GaAl5As6 (Pmm2, No. 25), at 2 gigapascals
functional: HSE06
computed band gap: 2.05 eV

NiAg7 (I4/mmm)
functional: optB86b-vdW
mean density of states in a window of roughly ±0.2 eV centred on E_F: 0.372 states/eV per atom

PbSn2ZnTe4 (P4mm, No. 99)
functional: HSE06
remark: doubtful: it includes the strain energy of another functional's geometry
formation energy: -0.27 eV per atom

CoNi12Ag3 (P4/mmm, No. 123)
functional: PET-OMat-S (machine-learned potential)
remark: without LO-TO splitting
ω_max(Γ): 273 1/cm

Mn3WO6 (R-3, No. 148), -1.5% axial strain along [11-20] at fixed cross-section
functional: HSE06
remark: not the ground state
computed band gap: 2.32 eV

PbMg2Cl6 (P-31m, No. 162), +1.12% shear, axes [1-100] and [11-20]
functional: PBEsol
median photon energy of the optical transitions: 8.491 eV
energy relative to the unstrained structure: 0.161 meV atom⁻¹
shear stress σ_s: 0.181 GPa

ZrTi2PdSi4 (Pm), +0.8% biaxial strain in the (010) plane
functional: r2SCAN
computed band gap: 0.00 eV

LiCa2AlSe4 (I-4)
functional: r2SCAN
incompressibility: 33 GPa

C8H4N2S2 (P21/c, No. 14), at 4 gigapascals
functional: r²SCAN+D3(BJ)
computed band gap: 2.73 eV

PuSi (Fm-3m)
functional: PBEsol
remark: not the ground state
average volume per atom: 23.1 A^3/atom
experimental value: PuSi (Pnma): volume = 21.85 Å³/atom (diffraction)

hexagonal gadolinium oxide, +1% isotropic strain within the (10-10) plane
functional: rigid-ion Morse (force field)
average volume per atom: 14.9 A^3/atom
experimental value: unstrained Gd2O3 (Ia-3): volume = 15.70 Å³/atom (diffraction)

BeHg3S4 (P-43m, No. 215)
functional: r2SCAN
direction-averaged hole mass m_h (harmonic mean): 0.883 mₑ